Calculations on the (110) surface of Ir2CoGe4 (C2/m) (9.8 Å film) with BEEF-vdW yield a vacuum work function of 4.85 eV.
Calculations on a (001) slab of TiZrN₂ (I4₁/amd) (10.9 Å thick layer) with PBEsol yield a D(E) averaged from about 0.2 eV below to about 0.2 eV above EF of 0.408 states/eV per atom.
Calculations on Au substituting for Fe in FePt2Zn (P4/mmm) (1 in 8) with PBEsol yield a ΔE_sub of 0.87 eV.
With r2SCAN, we obtain for a (100) slab of W₂Nb₅Ta (I4/mmm) (11.4 Å thick layer) a D(E) averaged from about 0.2 eV below to about 0.2 eV above EF of 0.993 states/eV per atom.
With PBEsol, we obtain for La2Rh3CuGa4 (P-4m2) a ΔHf of -0.68 eV/atom.
With HSE06, we obtain for the point defect P_{N} (6-fold site) in VBa₂N₃ (Cmcm) (1 out of 18) a computed maximum bandgap in the neighbourhood of the Fermi energy of 2.073 eV and a computed HOMO-LUMO energy gap ΔEHL of 2.073 eV.
Calculations on a (100) slab of SnHgTl₂Te₄ (I4̄2m) (4.2 Å thick layer) with WC (remark: doubtful: it includes the strain energy of another functional's geometry) yield an E_surf of 0.23 J m⁻².
With WC, we obtain for a (001) slab of Al₂Pt₈Rh (C2/m) (5.9 Å thick layer) a vacuum work function of 4.84 eV.
With PBEsol, we obtain for the point defect Sr_{Ti} (site 2 of 2) in D024 Pd₃Ti (P6₃/mmc) (1 out of 12) a ΔE_sub of 1.15 eV.
With r²SCAN-L, we obtain for the point defect V_{Ge}× (site 5 of 5) in Ge₅Se₂Te₃ (Cm) (30 atoms per supercell, pure elements as reference) (remark: doubtful: it includes the strain energy of another functional's geometry) a defect formation energy of 0.36 eV.
With WC, we obtain for a slab cut parallel to the (110) plane of LaCaS₂ (~12 Å slab cut parallel to {100} of the cubic parent structure, with Pb occupying the outermost Ca sites) a vacuum work function of 2.21 eV.
With optB86b-vdW, we obtain for MoW (P4/nmm) a D(E) averaged from about 0.2 eV below to about 0.2 eV above EF of 0.560 states/eV per atom.
Calculations on a neutral Te vacancy (next to 4 Zn) in Cd4Zn4S5Te3 (P3m1) (48-atom cell) with PBEsol (remark: doubtful) yield a net spin magnetic moment per cell of 0.144 Bohr magnetons and a largest single-site spin moment (m_max) of 0.026 Bohr magnetons.
With r2SCAN, we obtain for hexagonal cadmium selenide a G_VRH of 14.82 GPa, a Young's modulus (Voigt–Reuss–Hill average) of 40.60 GPa, an elastic stiffness coefficient c11 of 72.63 GPa, an elastic stiffness coefficient c12 of 44.59 GPa, an elastic stiffness coefficient c13 of 37.63 GPa and an elastic stiffness coefficient c33 of 82.22 GPa. Experiment gives it a shear modulus of 15.29 GPa (polycrystal, 295 K, from pulse-echo speeds of sound), a Young's modulus of 41 GPa (polycrystal, 298 K), a C11 of 70.46 GPa (hexagonal, single crystal, 298 K), a C12 of 45.2 GPa (single crystal, 298 K), a C13 of 39.3 GPa (single crystal, 298 K) and a C33 of 84.3 GPa (hexagonal, single crystal, 298 K).
With LDA, we obtain for AgNiCaGe (P4/nmm) a D(E) averaged from about 0.4 eV below to about 0.4 eV above EF of 0.601 states/eV per atom.
Calculations on a neutral S interstitial in BaMgSiS4 (P21/m) (28-atom cell, from the pure elements) with r²SCAN+SOC yield a defect formation energy of 0.41 eV.